Computed values

Calculations on RbBa2TaO5 in Immm (on the lattice of RbSr2TaO5) with DSH yield a calculated VBM–CBM gap of 6.3 eV.
With MGGAC, we obtain for AlBAs₂ in P4̄m2 ((001) in-plane biaxial strain of -0.75%) a calculated VBM–CBM gap of 1.3 eV.
With HSEsol, we obtain for 27R-silicon carbide in R3m ((0001) in-plane biaxial strain of -0.8%) a calculated VBM–CBM gap of 2.8 eV. Experiment gives unstrained SiC (phase not stated) a band gap of 2.3 eV (298 K, one of two polymorphs).
Calculations on LaRu₂SiAs in I4mm ((001) in-plane biaxial strain of -0.5%) with hybrid DFT (HSE06) yield a calculated VBM–CBM gap of 0.0 eV.
With hybrid DFT (HSE06), we obtain for γ-silicon nitride (uniaxially strained by +0.8% along [001]) a calculated VBM–CBM gap of 4.7 eV. Measurements on unstrained Si3N4 (γ, spinel, Fd-3m) find a band gap of 5.05 eV (direct).
With DFT (r2SCAN), we obtain for TiNbMoCu intermetallic in F4̄3m ((001) in-plane biaxial strain of -1%) a calculated VBM–CBM gap of 0.0 eV.
With evGW0@PBEsol, we obtain for KZn2GaSe4 in I-4 a calculated VBM–CBM gap of 1.6 eV.
Calculations on SnPb₃C₂Ge₂ in Pmm2 ((001) in-plane biaxial strain of -1.6%) with rMS-RPBEl yield a calculated VBM–CBM gap of 0.0 eV.
With HISS, we obtain for SrCa₃P₂ (strontium calcium phosphide) in R3̄m a calculated VBM–CBM gap of 0.0 eV.
With hybrid DFT (HSE06), we obtain for Rb₂MgCdF₆ (rubidium magnesium cadmium fluoride) in Fm3̄m a calculated VBM–CBM gap of 7.4 eV.
With B3PW91, we obtain for ZrSnO₄ (zirconium tin oxide) in I4̄m2 ((001) in-plane biaxial strain of +2.4%) a calculated VBM–CBM gap of 4.9 eV.
Calculations on V₂Cu intermetallic in Fmmm with hybrid DFT (HSE06) yield a calculated VBM–CBM gap of 0.0 eV.
With SOGGA, we obtain for RaIn₂Br₆ (radium indium bromide) in R3 a calculated VBM–CBM gap of 2.5 eV.
With MS1, we obtain for ZrTiGe (zirconium titanium germanide) in P4/nmm a calculated VBM–CBM gap of 0.0 eV.
Calculations on Ga₂AlP₃ (gallium aluminum phosphide) in I4̄m2 (under biaxial strain of +3% in the (001) plane, other dimensions fixed) with DD-r2SCANH yield a calculated VBM–CBM gap of 2.2 eV.
Calculations on chalcopyrite cadmium germanium phosphide in I4̄2d ((001) in-plane biaxial strain of +1%) with PBE0 yield a calculated VBM–CBM gap of 2.2 eV. Experiment gives unstrained CdGeP2 (I-42d) a band gap of 1.8 eV.
Calculations on KRbZnSe₂ (potassium rubidium zinc selenide) in Ima2 with N12 yield a calculated VBM–CBM gap of 2.2 eV.
Calculations on Ba₂Ag₅SbSe₅S in Cm with hybrid DFT (HSE06) yield a calculated VBM–CBM gap of 1.4 eV.
With hybrid DFT (HSE06), we obtain for alpha-cristobalite SiO2 in P41212 (+2% biaxial strain in the (100) plane) a calculated VBM–CBM gap of 7.3 eV. When unstrained SiO2 (α-quartz, P3121) is measured, the band gap is 8.9 eV.
Calculations on half-Heusler YPdSb in F-43m (-2.4% biaxial strain in the (001) plane) with LDA (VWN) yield a calculated VBM–CBM gap of 0.1 eV.
Calculations on ScInSb₂S₆ in R3m ((0001) in-plane biaxial strain of +3%) with hybrid DFT (HSE06) yield a calculated VBM–CBM gap of 1.1 eV.
Calculations on Pt5Au in P4/mmm (-2.4% biaxial strain in the (001) plane) with BEEF-vdW yield a calculated VBM–CBM gap of 0.0 eV.
Calculations on Mn₂FeNi intermetallic in Pmm2 (under 6 GPa) with SG4 yield a calculated VBM–CBM gap of 0.0 eV.
Calculations on CsLiMgTe₂ (cesium lithium magnesium telluride) in C2/m with hybrid DFT (HSE06) yield a calculated VBM–CBM gap of 3.1 eV.
With DFT (r2SCAN), we obtain for Ca₃W₂N₆ (calcium tungsten nitride) in I4/mmm a calculated VBM–CBM gap of 0.0 eV.
Calculations on Ag₄O₃ (silver oxide) in I4₁/amd (with the lattice vectors of Cu₄O₃) with DFT (LDA) yield a calculated VBM–CBM gap of 0.0 eV.
With hybrid DFT (HSE06), we obtain for Cs2TeBr4I2 in I4/mmm a calculated VBM–CBM gap of 2.3 eV. Measurements on Cs2TeBr4I2 (alloy, Fm-3m) find a band gap of 1.73 eV (300 K, UV-vis absorption).
Calculations on diamond-structure metallic lead in Fd3̄m with DFT (r2SCAN) yield a calculated VBM–CBM gap of 0.0 eV. Experimentally, Pb (Fm-3m) has a band gap of 0 eV (a metal, no gap).
With hybrid DFT (HSE06), we obtain for Mg₂Y₆Ga₃Si (magnesium yttrium gallium silicide) in I4mm ((001) in-plane biaxial strain of -1.6%) a calculated VBM–CBM gap of 0.0 eV.
Calculations on V₆IrGe (vanadium iridium germanide) in Pm3̄ with HISS yield a calculated VBM–CBM gap of 0.0 eV.
With optB88-vdW, we obtain for ZrVW₂ intermetallic in P4/mmm (with the lattice vectors of NbVW₂) a calculated VBM–CBM gap of 0.0 eV.
With SOGGA11-X, we obtain for AgTl₃P₂Se₂ in P4̄m2 (remark: doubtful: the run may have ended in a false, metastable or unconverged electronic or spin state) a calculated VBM–CBM gap of 0.9 eV.